When SrTiO3 (perovskite, I4/mcm) is measured, the band gap is 3.25 eV (single crystal, 8 K, time-gated photoluminescence). Within HSE06, Ru_Ti in tetragonal strontium titanate (1-in-8 replacement) (remark: doubtful) is found to have a calculated largest eigenvalue gap in the neighborhood of the Fermi level of 1.292 eV.
Neutral Te_i in ordered W0.25Mo0.75S1.75Te0.25 (Pm) (24-atom supercell) was studied in optB88-vdW (remark: doubtful: the cells may differ in a second way, such as a distortion that only some of them made, so their differences needn't come from the stated change), where its calculated largest eigenvalue gap in the neighborhood of the Fermi level equals 0.260 eV and its calculated energy of the lowest unoccupied state relative to the highest occupied state equals 0.260 eV.
V substituting for Ti in Cs2TiF6 (Fm-3m) (1 in 4) was studied in HSE06 (remark: doubtful: the cells may be in different spin or electronic states, so their differences needn't come from the stated change), where its calculated largest eigenvalue gap in the neighborhood of the Fermi level equals 3.372 eV.
Neutral V_N (site 4 of 4) in ordered Sc0.125In0.75Ga0.125N (C2/m) (32-atom supercell) was studied in HSE06 (remark: doubtful), where its calculated largest eigenvalue gap in the neighborhood of the Fermi level equals 0.452 eV.
Within HSE06, neutral V_O (site 3 of 5) in MgSn2O5 (Cmc2_1) (32-atom supercell) is found to have a calculated largest eigenvalue gap in the neighborhood of the Fermi level of 2.243 eV and a calculated energy of the lowest unoccupied state relative to the highest occupied state of 2.243 eV.
Within HSE06, Ga3AlP4 (I-42m) is found to have a calculated largest eigenvalue gap in the neighborhood of the Fermi level of 2.281 eV and a calculated energy of the lowest unoccupied state relative to the highest occupied state of 2.281 eV.
Within B3LYP, ordered Mg0.25Cd0.5Zn0.25Te (Pm) is found to have a calculated largest eigenvalue gap in the neighborhood of the Fermi level of 1.988 eV and a calculated energy of the lowest unoccupied state relative to the highest occupied state of 1.988 eV.
Within HSE06, neutral O_i in Tl2InBiBr6 (R3) (30-atom supercell) is found to have a calculated largest eigenvalue gap in the neighborhood of the Fermi level of 1.909 eV and a calculated energy of the lowest unoccupied state relative to the highest occupied state of 1.909 eV.
Within r2SCAN+D3(BJ), In4Ga2Te3Se3 (P3m1) is found to have a calculated largest eigenvalue gap in the neighborhood of the Fermi level of 0.680 eV and a calculated energy of the lowest unoccupied state relative to the highest occupied state of 0.680 eV.
Within DD-r2SCANH, InHS (P-1) is found to have a calculated largest eigenvalue gap in the neighborhood of the Fermi level of 2.970 eV and a calculated energy of the lowest unoccupied state relative to the highest occupied state of 2.970 eV.
Within r2SCANh, KSb2Se4 (P-1) is found to have a calculated largest eigenvalue gap in the neighborhood of the Fermi level of 1.568 eV and a calculated energy of the lowest unoccupied state relative to the highest occupied state of 1.568 eV.
Within BEEF-vdW, Te_I in PoSbI (C2/m) (1-in-12 replacement) is found to have a calculated largest eigenvalue gap in the neighborhood of the Fermi level of 0.297 eV and a calculated energy of the lowest unoccupied state relative to the highest occupied state of 0.000 eV.
As_N in nickel carbodiimide (NiCN2) (Cmcm) (1-in-16 replacement) was studied in HSE06 (remark: doubtful), where its calculated largest eigenvalue gap in the neighborhood of the Fermi level equals 1.757 eV.
A neutral H interstitial in Ga5AlAs2Sb4 (Cm) (36-atom cell) was studied in HSE06, where its calculated largest eigenvalue gap in the neighborhood of the Fermi level equals 0.427 eV and its calculated energy of the lowest unoccupied state relative to the highest occupied state equals 0.000 eV.
Within DD-RSH-CAM+SOC, ordered ZnS0.2Te0.1Se0.7 (P1) (distant pair) is found to have a calculated largest eigenvalue gap in the neighborhood of the Fermi level of 2.604 eV and a calculated energy of the lowest unoccupied state relative to the highest occupied state of 2.604 eV.
Within r2SCAN+rVV10, a neutral H interstitial in In8Te2Se3S3 (Pm) (32-atom cell) is found to have a calculated largest eigenvalue gap in the neighborhood of the Fermi level of 0.362 eV and a calculated energy of the lowest unoccupied state relative to the highest occupied state of 0.000 eV.
Experiment gives HCrO2 (phase not stated) an optical gap of 3.0 eV (n-type inner layer of passive film on Cr, pH 8.5 buffer, photocurrent spectroscopy). Ni substituting for Cr in HCrO2 (Pc) (1 in 12) was studied in HSE06 (remark: doubtful: a hybrid seldom loses a moment, so this one has probably kept a false state from its start), where its calculated largest eigenvalue gap in the neighborhood of the Fermi level equals 1.757 eV, its calculated energy of the lowest unoccupied state relative to the highest occupied state equals 0.993 eV, its cell spin magnetic moment equals 0.000 μB and its maximum local spin moment equals 2.863 μB.
As_Se in Al2Se2Te (I4_1md) (1-in-16 replacement) was studied in GGA-PBEsol (remark: doubtful: the moment doesn't fit the electron count, so bands are partly filled on this k-mesh), where its calculated largest eigenvalue gap in the neighborhood of the Fermi level equals 1.972 eV and its calculated energy of the lowest unoccupied state relative to the highest occupied state equals 0.000 eV.
As measured, undoped AgAlS2 (I-42d) has a band gap of 3.13 eV (single crystal, room-temperature gap). Sn_Ag in chalcopyrite silver aluminum sulfide (1-in-8 replacement) was studied in DD-r2SCANH (remark: doubtful), where its calculated largest eigenvalue gap in the neighborhood of the Fermi level equals 1.308 eV, its cell spin magnetic moment equals 0.500 μB and its maximum local spin moment equals 0.147 μB.
In the lab, ZnSiP2 (I-42d) shows a band gap of 2.13 eV (77 K, pseudodirect or indirect, weak, E perpendicular to c, possibly defect-related, absorption). Within HSE03, chalcopyrite-type zinc silicon phosphide is found to have a calculated largest eigenvalue gap in the neighborhood of the Fermi level of 1.843 eV and a calculated energy of the lowest unoccupied state relative to the highest occupied state of 1.843 eV.
MgZn2Te3 (P21) was studied in HSE06, where its calculated largest eigenvalue gap in the neighborhood of the Fermi level equals 2.467 eV and its calculated energy of the lowest unoccupied state relative to the highest occupied state equals 2.467 eV.
Within GGA-PBEsol, Ca4Au8SO15 (P1) is found to have a calculated largest eigenvalue gap in the neighborhood of the Fermi level of 1.507 eV and a calculated energy of the lowest unoccupied state relative to the highest occupied state of 1.507 eV.
Within HSE06, MgTlF3 (Pm-3m) is found to have a calculated largest eigenvalue gap in the neighborhood of the Fermi level of 5.240 eV and a calculated energy of the lowest unoccupied state relative to the highest occupied state of 5.240 eV.
In experiments on undoped AgCl (Fm-3m), the band gap is 3.25 eV (0 K, indirect). Within GFN1-xTB (tight binding), Cd_Ag in silver chloride (AgCl) (P4_2/mnm) (1-in-16 replacement) is found to have a calculated largest eigenvalue gap in the neighborhood of the Fermi level of 2.371 eV and a calculated energy of the lowest unoccupied state relative to the highest occupied state of 0.000 eV.
Measurements on LiNb3O8 (P21/c) find a band gap of 3.71 eV (powder, diffuse reflectance). lithium triniobate (LiNb3O8) (Cmcm) was studied in rev-vdW-DF2, where its calculated largest eigenvalue gap in the neighborhood of the Fermi level equals 2.629 eV and its calculated energy of the lowest unoccupied state relative to the highest occupied state equals 2.629 eV.
Zr substituting for Ba in scheelite-type BaWO4 (I41/a) (1 in 4) was studied in DSH, where its calculated largest eigenvalue gap in the neighborhood of the Fermi level equals 3.857 eV and its calculated energy of the lowest unoccupied state relative to the highest occupied state equals 1.615 eV.
Experiment gives undoped CuGaO2 (R-3m) a band gap of 2.55 eV (powder, optical absorption). Pd_Cu in delafossite copper gallium oxide (14.3% Pd-doped) was studied in HSE06 (remark: doubtful), where its calculated largest eigenvalue gap in the neighborhood of the Fermi level equals 0.927 eV.
Neutral V_O (site 7 of 8) in MgFe2P2O8 (P1) (26-atom supercell) was studied in r2SCANh (remark: doubtful), where its calculated largest eigenvalue gap in the neighborhood of the Fermi level equals 1.748 eV and its calculated energy of the lowest unoccupied state relative to the highest occupied state equals 1.748 eV.
Bi_Te (site 2 of 2) in ordered Mg0.5Cd0.5S0.25Te0.75 (C2) (1-in-12 replacement) was studied in GW (G₀W₀@r2SCAN), where its calculated largest eigenvalue gap in the neighborhood of the Fermi level equals 0.858 eV and its calculated energy of the lowest unoccupied state relative to the highest occupied state equals 0.858 eV.
Within DD-RSH-CAM, neutral V_Ga in HgGaAlS3Se (P1) (35-atom supercell) is found to have a calculated largest eigenvalue gap in the neighborhood of the Fermi level of 1.291 eV, a calculated energy of the lowest unoccupied state relative to the highest occupied state of 1.220 eV, a cell spin magnetic moment of 1 μB and a maximum local spin moment of 0.471 μB.
Be substituting for Ga (site 4 of 7) in Ga7P3As4 (Imm2) (1 in 14) was studied in r2SCAN+rVV10, where its calculated largest eigenvalue gap in the neighborhood of the Fermi level equals 1.538 eV and its calculated energy of the lowest unoccupied state relative to the highest occupied state equals 0.000 eV.
P_Se (next to 4 Zn) in ordered Hg0.25Zn0.75S0.25Se0.75 (P1) (1-in-12 replacement) was studied in HSE06, where its calculated largest eigenvalue gap in the neighborhood of the Fermi level equals 1.454 eV and its calculated energy of the lowest unoccupied state relative to the highest occupied state equals 0.000 eV.